DFT results

compound; symmetry; system; experimental value; functional; result
NaTaOH3; P-1; -; -; DFT-PBE; "ρ_calc 5.240 g/cm³; average nearest-neighbor distance 1.953 Å; a 4.865 Å; length of lattice vector b 5.117 Å; c lattice constant 5.854 Å; average Ta-site bond length (6 nearest neighbors) 1.918 Å"
CeZn5; P6/mmm; -; a = 5.42, c = 4.17 Å (hexagonal); DFT-PBEsol; "ρ_calc 7.737 g/cm³; average nearest-neighbor distance 2.659 Å; a 5.262 Å; c lattice constant 4.180 Å; average Ce-site bond length (18 nearest neighbors) 3.253 Å"
scandium tantalate; P-4m2; -; -; DFT (LDA); "ρ_calc 7.908 g/cm³; average nearest-neighbor distance 2.008 Å; a 3.462 Å; c lattice constant 5.079 Å; average Sc-site bond length (4 nearest neighbors) 2.042 Å"
HfZr2Se6; P-3m1; -; -; DFT-PBEsol; "ρ_calc 6.805 g/cm³; average nearest-neighbor distance 2.763 Å; a 4.336 Å; c lattice constant 12.51 Å; average Se-site bond length (4 nearest neighbors) 2.823 Å"
Mo2RuN3; P-6m2; -; -; DFT-PBEsol; "ρ_calc 9.361 g/cm³; average nearest-neighbor distance 2.118 Å; a 2.833 Å; c lattice constant 8.551 Å; average Ru-site bond length (6 nearest neighbors) 2.292 Å"
MgBa2TeO6; Fm-3m; -; -; DFT-PBE; "ρ_calc 6.272 g/cm³; average nearest-neighbor distance 2.169 Å; a 8.210 Å; average Ba-site bond length (12 nearest neighbors) 2.904 Å"
pyrochlore lanthanum dititanate; -; +0.5% axial strain in the [110] direction; unstrained La2Ti2O7 (P21): density 5.6 g/cm³; DFT (r2SCAN); "ρ_calc 5.673 g/cm³; average nearest-neighbor distance 2.065 Å; shortest Ti–neighbor distance in the first coordination shell 1.990 Å; maximum first-shell bond length around titanium 2.001 Å; mean lateral strain ε_lat -0.140 %"
wurtzite zinc selenide; P6_3mc; -; density 5.266 g/cm³ (wurtzite), a = 4.003, c = 6.54 Å (single crystal); DFT-PBE; "ρ_calc 5.083 g/cm³; average nearest-neighbor distance 2.482 Å; a 4.048 Å; c lattice constant 6.646 Å; average Zn-site bond length (4 nearest neighbors) 2.483 Å"
TaRe; Cmmm; -; -; DFT (LDA); "ρ_calc 19.54 g/cm³; average nearest-neighbor distance 2.706 Å; a 3.142 Å; length of lattice vector b 4.507 Å; c lattice constant 4.406 Å; average Re-site bond length (8 nearest neighbors) 2.727 Å"
ordered ZnHf0.5Ti0.5O3; C2/m; -; -; DFT-PBE; "ρ_calc 5.905 g/cm³; average nearest-neighbor distance 1.959 Å; a 12.66 Å; length of lattice vector b 3.160 Å; c lattice constant 6.707 Å; lattice angle β of the conventional cell 108.2 °"
Fe3CoPdCu; Amm2; -; -; DFT-PBEsol; "ρ_calc 9.321 g/cm³; average nearest-neighbor distance 2.488 Å; a 3.644 Å; length of lattice vector b 3.643 Å; c lattice constant 10.64 Å; average Cu-site bond length (12 nearest neighbors) 2.549 Å"
cubic lead titanate; -; -; "a = 3.97 Å (cubic); PbTiO3 (P4mm): density 7.96 g/cm³"; DFT (r2SCAN); "ρ_calc 8.230 g/cm³; average nearest-neighbor distance 2.133 Å; a 3.940 Å; average Ti-site bond length (6 nearest neighbors) 1.970 Å"
WRuAgAl; F-43m; -; -; DFT-PBE; "ρ_calc 11.27 g/cm³; average nearest-neighbor distance 2.718 Å; a 6.277 Å; average W-site bond length (8 nearest neighbors) 2.718 Å"
La2Mn2O3Se2; I4/mmm; AFM stacking of FM (101) layers; -; DFT-PBE; "ρ_calc 6.074 g/cm³; average nearest-neighbor distance 2.366 Å"
ScAl2As3; P-6m2; -; -; DFT-PBEsol; "ρ_calc 4.784 g/cm³; average nearest-neighbor distance 2.626 Å; a 3.742 Å; c lattice constant 9.265 Å; average As-site bond length (6 nearest neighbors) 2.658 Å"
ScLuO3; P3m1; -; -; DFT-PBEsol; "ρ_calc 7.707 g/cm³; average nearest-neighbor distance 2.137 Å; a 3.453 Å; c lattice constant 5.592 Å; average Sc-site bond length (7 nearest neighbors) 2.239 Å"
BiAlPAs; Pmm2; -; -; DFT-PBE; "ρ_calc 5.054 g/cm³; average nearest-neighbor distance 2.527 Å; a 4.094 Å; length of lattice vector b 4.315 Å; c lattice constant 6.358 Å; average Bi-site bond length (4 nearest neighbors) 2.839 Å"
LaLuAl2O6; P-3m1; -; -; DFT (r2SCAN); "ρ_calc 6.223 g/cm³; average nearest-neighbor distance 1.939 Å; a 3.542 Å; c lattice constant 11.39 Å; average Lu-site bond length (6 nearest neighbors) 2.253 Å"
InNa7O4; P2/m; -; -; DFT-PBE; "ρ_calc 2.149 g/cm³; average nearest-neighbor distance 2.195 Å; a 5.604 Å; length of lattice vector b 6.871 Å; c lattice constant 6.818 Å; lattice angle β of the conventional cell 90.59 °"
calcium magnesium oxide; Imma; -; -; DFT-PBE; "ρ_calc 3.337 g/cm³; average nearest-neighbor distance 2.252 Å; a 6.473 Å; length of lattice vector b 9.155 Å; c lattice constant 6.476 Å"
ordered MgSe0.2Te0.8; I-4; -; -; DFT-PBEsol; "ρ_calc 3.712 g/cm³; average nearest-neighbor distance 2.685 Å; a 10.02 Å; c lattice constant 6.337 Å; average Mg-site bond length (4 nearest neighbors) 2.746 Å"
In2AlBN4; Cm; -; -; DFT-PBE; "ρ_calc 5.697 g/cm³; average nearest-neighbor distance 1.803 Å; a 11.47 Å; length of lattice vector b 3.214 Å; c lattice constant 5.667 Å; lattice angle β of the conventional cell 115.6 °"
ordered MgSn0.5Ge0.5O3; R3; -; -; DFT-PBEsol; "ρ_calc 5.378 g/cm³; average nearest-neighbor distance 1.955 Å; a 5.134 Å; c lattice constant 13.63 Å; average Mg-site bond length (6 nearest neighbors) 2.091 Å"
K3Bi2PS6; P-3m1; -; -; DFT-PBE; "ρ_calc 4.056 g/cm³; average nearest-neighbor distance 2.874 Å; a 4.023 Å; c lattice constant 22.16 Å; average K-site bond length (6 nearest neighbors) 3.192 Å"